Boltzmann equation in r2SCAN gives MgMnTe2 (P-4m2) (remark: without scattering by spins) a κ_L anisotropy (max/min) at 300 K from the r²SCAN phonon BTE of 1.07, a lattice thermal conductivity along the least conductive direction at 300 K (BTE, r2SCAN) of 12.23 W/m-K and a κ_l,avg at T = 300 K (r²SCAN) of 12.5 W/m-K.

r2SCANh gives AgZn₂BO₄ (Pmn2₁) (treated as non-magnetic) a cell volume per atom of 10 Å³ per atom.

r2SCAN predicts that Zr₅N₆ (C2/m) has a line resistivity at 8 nm linewidth and 300 K (square cross-section, r2SCAN with any spin-orbit coupling correction) of 55.6 μΩ·cm, a Drude momentum relaxation time of electrons at 300 K in r2SCAN, with any spin-orbit coupling correction included of 5.6 fs, a resistivity due to phonon scattering at 77 K, calculated with Ziman's formula of 3.62 μΩ·cm, an unscreened plasma frequency (r2SCAN, spin-orbit corrected where applicable) of 4.53 eV, a phonon-limited TCR at 300 K (r2SCAN, including any SOC correction) of 0.442 % per K and a maximum-to-minimum directional resistivity ratio from r2SCAN with any spin-orbit coupling correction of 1.32.

HSE06 gives orthorhombic LaScO3 (Pnma) (wavelength: 589) a real part of the complex refractive index at 589 nm from HSE06 bands of 2.05 and a birefringence at 589 nm from the HSE06 band structure of 0.034.

Boltzmann equation in r2SCAN predicts that LiBeAs (P4/nmm) has a Wigner coherence term as a fraction of the total lattice thermal conductivity at 300 K (r2SCAN, Boltzmann transport) of 2.15 %, a κ_L anisotropy (max/min) at 300 K from the r²SCAN phonon BTE of 2.14, a lattice thermal conductivity along the least conductive direction at 300 K (BTE, r2SCAN) of 4.65 W/m-K, a mean ratio of phonon line width to phonon frequency at 300 K (DFT-BTE, r2SCAN) of 2.86 % and a κ_l,avg at T = 300 K (r²SCAN) of 8.2 W/m-K.

r2SCAN+rVV10 predicts that the (100) surface of In4SnTe7 (Pmn21) has a γ_surf of 0.3 J/m2.

r2SCAN gives rocksaline MgMoN₂ an electronic contribution to the dielectric constant from r2SCAN of 11.17.

DD-r2SCANH with spin-orbit coupling predicts that AlSiSe₃ (R3̄) has a calculated band gap of 3.0 eV.

r2SCAN+rVV10 gives Rh₃P₂ (P4̄m2) a bulk modulus of 231 GPa.

r2SCAN+rVV10 predicts that K₄GeSe₄ (Pnma) has a lowest Γ-point optical vibrational wavenumber of 31 1/cm, a max. Gamma-point phonon frequency (incl. LO/TO splitting) of 297 1/cm and a polar coupling factor 1/ε(∞) − 1/ε(0) of 0.1441.

r2SCAN+rVV10 predicts that the (102) surface of SbTe5 (P2/m) has a γ_surf of 0.4 J/m2.

r2SCAN gives the (111) face of Ca₂CeO₄ (Pbam) a γ_surf of 1.0 J/m2.

Boltzmann equation in r2SCAN+rVV10 predicts that orthorhombic BaGe₂ has a Wigner coherence term as a fraction of the total lattice thermal conductivity at 300 K (r2SCAN, Boltzmann transport) of 9.27 %, a κ_L anisotropy (max/min) at 300 K from the r²SCAN phonon BTE of 1.28, a lattice thermal conductivity along the least conductive direction at 300 K (BTE, r2SCAN) of 1.03 W/m-K, a mean ratio of phonon line width to phonon frequency at 300 K (DFT-BTE, r2SCAN) of 1.86 % and a κ_l,avg (300 K, phonon BTE, r2SCAN) of 1.17 W/m-K.

HSEsol, of the electrons alone, at long wavelengths gives In₄SnSe₈ (R3m) an optical birefringence of 0.034 and a refractive index n of 2.869.

r2SCAN gives the (110) face of La₃AlO (Pm3̄m) a γ_surf of 1.1 J/m2.

r2SCAN+rVV10 predicts that InAl₂P₃ (Cc) has a D_calc of 3.31 g cm⁻³, a ΔE vs. competing phases of 3 meV per atom and a cohesive energy of 4.07 eV atom⁻¹.

r2SCAN+rVV10 gives Fe₇Co (P4/mmm) a cell volume per atom of 11 Å³ per atom.

HSE06 predicts that KZnSb (P6̄m2) has an n-type Fermi surface complexity factor N_v*K* from HSE06 of 1.5, a HSE06 electron effective mass along the lightest direction of 0.23 m_0, an effective mass m* of electrons along the axis of largest mass from the HSE06 hybrid functional of 0.49 m_0, a minimum vertical separation between the two lowest conduction bands near the CBM (HSE06) of 1.04 eV, an assured electron Fermi-surface complexity factor N_v*K* at the HSE06 level of 1.27 and an assured electron DOS mass m_de calculated with the HSE06 hybrid functional of 0.13 m_0.

r2SCAN gives Sc₂Nb₃Ge₃ (Amm2) a cell volume per atom of 18 Å³ per atom.

the Boltzmann equation for a metal (on r2SCAN's electron-phonon coupling, with PBEsol's spin-orbit correction) predicts that Y3CBi (Cmmm) has a conduction-electron mean free path at 300 K calculated with r2SCAN plus any correction for spin-orbit interaction of 4.4 nm, a ρ_ph(300 K) from r2SCAN with any SOC correction of 61.65 μΩ·cm, a line resistivity at 8 nm linewidth and 300 K (square cross-section, r2SCAN with any spin-orbit coupling correction) of 74.7 μΩ·cm, a Drude momentum relaxation time of electrons at 300 K in r2SCAN, with any spin-orbit coupling correction included of 10.9 fs, a resistivity anisotropy ρ_max/ρ_min of 1.66 and a phonon-limited electrical resistivity at 300 K in the lowest-resistivity direction of 52.84 μΩ·cm.

r2SCAN+rVV10 gives the (211) face of NaIn₂Ga (P4/mmm) a γ_surf of 0.6 J/m2.

HSE06 gives monoclinic ZrO₂ (P2₁/c) a calculated band gap of 5.2 eV. In experiments on ZrO2 (P21/c), the band gap is 5.5 eV.

anisotropic Eliashberg theory in r2SCAN gives LaRh3P (I4mm) an anisotropic Migdal–Eliashberg critical temperature T_c (r²SCAN, SOC-corrected where applicable) of 0.2 K.

r2SCAN predicts that the (701) face of CaMg₄Au₂ (P4₂/mnm) has a γ_surf of 0.9 J/m2.

r2SCANh gives Na₂HgSiSe₄ (I4̄) a calculated minimum direct band gap of 2.76 eV, a calculated energy gap including spin-orbit interaction of 2.56 eV, a D_calc of 4.38 g cm⁻³ and a ΔE vs. competing phases of 25 meV per atom.

PBEsol gives Sc₅S₇ (C2/m) a shear modulus of 48 GPa and a modulus of elasticity of 123 GPa.

DD-RSH-CAM with spin-orbit coupling predicts that defect chalcopyrite ZnGa2Se4 (I-4) has a calculated DD-RSH-CAM direct–fundamental gap difference E_g,dir − E_g of 0.00 eV.

DD-RSH-CAM with spin-orbit coupling predicts that Ca2BiScO6 (P21/c) has a calculated band gap of 5.0 eV.

r2SCAN+rVV10 gives the (102) surface of LiZn2InTe4 (I-42m) an ionization energy of 5.5 eV.

r2SCAN predicts that Mg₄ZnSe₅ (R3m) has a net magnetization of 0.0 μB/atom.

r2SCAN gives Ga₄Al₂O₉ (C2/m) a bulk modulus of 190 GPa.

r2SCAN+U gives the (011̄2) face of MgNi₄O₈ (R3̄m) a γ_surf of 1.2 J/m2.